Bi5La8Zn (I-4) / r2SCAN+rVV10 / bulk modulus K 46 GPa
Zr2TiTe4 (C2/m) / r2SCAN+rVV10 / bulk modulus K 59 GPa
CoAl2 (Fd-3m) / r²SCAN / bulk modulus K 144 GPa
ScPdCuSn (F-43m) / r²SCAN / bulk modulus K 124 GPa
C30H34 (P-1) / r2SCAN+rVV10 / bulk modulus K 10 GPa
Zr4Rh (I4/m) / r²SCAN / bulk modulus K 113 GPa
As2Pd8Sb (C2/m) / r²SCAN / bulk modulus K 148 GPa
CCr2Ga (R-3m) / r²SCAN / bulk modulus K 143 GPa; vs expt.: CCr2Ga (P63/mmc): bulk modulus 188 GPa (powder, synchrotron XRD in a diamond anvil cell to 50 GPa)